Simulation summary

orthorhombic Co$_{7}$Ni (Pmm2, No. 25), -1.5% biaxial strain in the (001) plane by r2SCAN -> net magnetization 1.61 Bohr magnetons per atom
zinc-blende GaP (F-43m), on the lattice of AlP by PBE (remark: without LO-TO splitting) -> highest Γ-point phonon frequency 345 cm⁻¹; vs measured: unstrained GaP (F-43m): highest zone-centre phonon 364.2 cm⁻¹ (far-infrared ellipsometry)
rhombohedral Pb$_{2}$BiTaO$_{6}$ (R$\bar{3}$, No. 148) by LDA -> heat of formation -2.10 eV atom⁻¹
trigonal Ge$_{2}$SbScTe$_{5}$ (P3m1, No. 156) by HSEsol -> calculated minimum direct energy gap 0.672 eV
rock-salt VO (Fm$\bar{3}$m, No. 225), +3% biaxial strain in the (110) plane by AM05 -> calculated VBM–CBM gap 0.00 eV
trigonal Ge$_{3}$Si (P3m1, No. 156) by PBE (remark: without LO-TO splitting) -> highest Γ-point phonon frequency 381 cm⁻¹
NaCl-type TlBr by PBEsol -> hole effective mass (harmonic mean over directions) 0.348 mₑ; vs measured: TlBr (cubic, Pm-3m): hole mass 0.7 m_e (polaron)
Ga5InN6 (P-3m1) by PBE -> calculated minimum direct energy gap 0.862 eV
monoclinic Ge$_{2}$Sn$_{3}$SiN$_{8}$ (Pm, No. 6), +1.5% biaxial strain in the (100) plane by r2SCAN -> electron effective mass 0.20 mₑ
chalcopyrite ZnGeP$_{2}$ (I$\bar{4}$2d, No. 122) by CHGNet 0.3.0 (machine-learned potential) -> bulk modulus B 58 GPa; vs measured: bulk modulus 79 GPa (energy-dispersive x-ray diffraction in a diamond anvil cell)
RuGe (Pm-3m), on the lattice of RuSi by PBEsol -> average nearest-neighbor distance ⟨d$_{NN}$⟩ 2.519 angstrom, ⟨d⟩ from the Ge site to its 8 NNs 2.519 angstrom
cubic PtInSn (F$\bar{4}$3m, No. 216), +2.4% uniaxial strain along [001] by PBEsol -> volume per atom 22.0 Å³/atom
monoclinic Ga$_{5}$AlNSb$_{5}$ (Cm, No. 8) by PBE -> heat of formation 0.00 eV atom⁻¹
Al4ZrC4 (P-3m1), -1% uniaxial strain along [1-100] by PBE -> lattice parameter along the a axis 3.330 angstrom, lattice parameter c 22.12 angstrom, density 3.840 g/cm3, average nearest-neighbor distance ⟨d$_{NN}$⟩ 2.044 angstrom, shortest Al–neighbor distance in the first coordination shell 1.930 angstrom, maximum distance from Al to its first-shell neighbors 2.212 angstrom; vs measured: unstrained Al4ZrC4 (P-3m1): a = 3.325, c = 21.972 Å (X-ray powder diffraction)
tetragonal HfNbC$_{2}$ (P4/mmm, No. 123), +1.6% biaxial strain in the (100) plane by PET-MAD-S 1.6 (machine-learned potential) -> volume per atom 12.0 Å³/atom
cinnabar CdTe by PBEsol (remark: doubtful: the gap is so narrow that the bands may be crossed or inverted) -> calculated minimum direct energy gap 0.187 eV; vs measured: CdTe (F-43m): band gap 1.56 eV (0 K)